Computed values

La2GeCN4F2 in C2/m by PET-MAD-S 1.6 (machine-learned potential) => Debye temperature from elastic wave velocities 325.5 K
PbCl2-type BaF2 by DFT (PBEsol) => Debye temperature from elastic wave velocities 234.7 K [observed: BaF2 (Fm-3m): Debye temperature = 282 K (from elastic constants, ultrasonic elastic constants at low temperature)]
trigonal As2NaRbZn2 in P-3m1, trigonal by DFT (PBEsol) => Debye temperature from elastic wave velocities 269.7 K
monoclinic GaNbO4 in C2/m, monoclinic by r2SCAN meta-GGA => Debye temperature from elastic wave velocities 526.4 K